First-principles data

Experiment gives unstrained LiO (P63/mmc) a volume of 8.37 Å³/atom (diffraction). We ran PET-OMat-S (machine-learned potential) on hexagonal LiO (-1.5% equibiaxial strain in (0001)) and found that its atomic volume is 8.0 Å3/atom.

We ran CHGNet 0.3.0 (machine-learned potential) on Ti₂GeO₆ (space group No. 21) (uniaxial strain ∥ [100]: +1.2%) and found that its atomic volume is 19.3 Å3/atom.

We ran PBEsol on Cu₂AlGaO₄ (space group No. 44) (-1% equibiaxial strain in (001)) and found that its atomic volume is 10.3 Å3/atom.

We ran MACE-MPA-0 (machine-learned potential) on GeZnO2 (space group P4/nmm) and found that its atomic volume is 14.8 Å3/atom.

We ran SevenNet-l3i5 (machine-learned potential) on Al₅Sb₄As (space group No. 160) and found that its atomic volume is 29.0 Å3/atom.

When BaSrMo2O6 (space group P4/mmm) is calculated with PET-OMat-S (machine-learned potential), the atomic volume is 13.8 Å3/atom.

When SnZnPF (space group No. 123) is calculated with LDA+U, the atomic volume is 17.6 Å3/atom.

When MgSn₃O₄ (space group No. 99) is calculated with LDA, the atomic volume is 16.8 Å3/atom.

When Ga3AlSb4 (space group R3m) is calculated with PBEsol, the atomic volume is 28.8 Å3/atom.

When MgLa₂S₄ (space group No. 227) (under 1.5 GPa) is calculated with PET-OMat-S (machine-learned potential), the atomic volume is 27.6 Å3/atom.

We ran MACE-MPA-0 (machine-learned potential) on WMoZn₁₂ (space group No. 166) (-4.5% equibiaxial strain in (0001)) and found that its atomic volume is 15.3 Å3/atom.

We ran PET-MAD-S 1.6 (machine-learned potential) on SnBi₂Se₄ (space group No. 119) and found that its atomic volume is 29.3 Å3/atom.